{"compound": "CGeSi", "space_group": "P3m1", "method": "GFN1-xTB (tight binding)", "volume [Å³ per atom]": 15.4}
{"compound": "MoP", "space_group": "P6_3/mmc, #194", "measured": "MoP (P-6m2): volume = 14.35 Å³/atom (diffraction)", "method": "DFT-PBE", "volume [Å³ per atom]": 14.6}
{"compound": "HfVO4", "space_group": "Pc, #7", "system": "(001) plane strained biaxially by -1%", "method": "PET-OMat-S (machine-learned potential)", "volume [Å³ per atom]": 10.8}
{"compound": "GeSi5C5Sn", "space_group": "P3m1, #156", "method": "MACE-MPA-0 (machine-learned potential)", "volume [Å³ per atom]": 12.7}
{"compound": "Hf3Mo3C4Si2", "space_group": "P-3m1, #164", "method": "SevenNet-l3i5 (machine-learned potential)", "volume [Å³ per atom]": 13.2}
{"compound": "In2PAs", "space_group": "Pmn21", "method": "DFT-PBEsol", "volume [Å³ per atom]": 26.8}
{"compound": "InAlO3", "space_group": "R3m, #160", "method": "r²SCAN+rVV10", "volume [Å³ per atom]": 10.8}
{"compound": "Heusler LiAg2In", "space_group": "Fm-3m", "measured": "volume = 17.72 Å³/atom (diffraction)", "method": "DFT (r2SCAN)", "volume [Å³ per atom]": 17.8}
{"compound": "alpha-FeSO4", "space_group": "Cmcm, #63", "system": "uniaxial [100] strain of +2.4%", "measured": "unstrained FeSO4 (Pnma): volume = 11.81 Å³/atom (293 K, diffraction)", "method": "MACE-MPA-0 (machine-learned potential)", "volume [Å³ per atom]": 12.3}
{"compound": "VNbO4", "space_group": "Cmmm, #65", "method": "SevenNet-l3i5 (machine-learned potential)", "volume [Å³ per atom]": 11.6}
{"compound": "Na6NP", "space_group": "P-6m2", "method": "DFT-PBE", "volume [Å³ per atom]": 20.5}
{"compound": "MgLaScO4", "space_group": "I4mm, #107", "method": "DFT (LDA)", "volume [Å³ per atom]": 11.7}
{"compound": "SnPbSeTe", "space_group": "Pm, #6", "method": "r²SCAN+rVV10", "volume [Å³ per atom]": 31.2}
{"compound": "ordered Na0.5Li0.5Te0.25Se0.75", "space_group": "P3m1, #156", "system": "under 0.5 GPa", "method": "DFT-PBE", "volume [Å³ per atom]": 24.0}
{"compound": "GaBP2", "space_group": "P-4m2, #115", "system": "under 20 GPa", "method": "DFT-PBE", "volume [Å³ per atom]": 14.1}
{"compound": "Li2ScAlO4", "space_group": "P-3m1", "method": "SevenNet-0 (machine-learned potential)", "volume [Å³ per atom]": 11.4}
{"compound": "ordered MnPS1.5Se1.5", "space_group": "Cm, #8", "system": "(001) plane strained biaxially by -1.5%", "method": "rev-vdW-DF2", "volume [Å³ per atom]": 21.1}
{"compound": "cubic BaMoO3", "method": "DFT-PBEsol", "volume [Å³ per atom]": 12.9}
{"compound": "KLaZr2O6", "space_group": "I-42m", "system": "at 1.5 GPa", "method": "MACE-MPA-0 (machine-learned potential)", "volume [Å³ per atom]": 14.1}
{"compound": "Pb3Hg2Te5", "space_group": "C2/m", "method": "DFT-PBEsol", "volume [Å³ per atom]": 30.8}
{"compound": "FeNi7", "space_group": "Fm-3m, #225", "method": "EAM (force field)", "volume [Å³ per atom]": 11.0}
{"compound": "Zn3Ga", "space_group": "Immm", "method": "MACE-MPA-0 (machine-learned potential)", "volume [Å³ per atom]": 16.3}
{"compound": "TiSi2C3", "space_group": "I-4m2, #119", "method": "PET-OMat-S (machine-learned potential)", "volume [Å³ per atom]": 11.4}
{"compound": "zinc blende CdTe", "measured": "volume = 34.01 Å³/atom (diffraction)", "method": "MS2", "volume [Å³ per atom]": 34.2}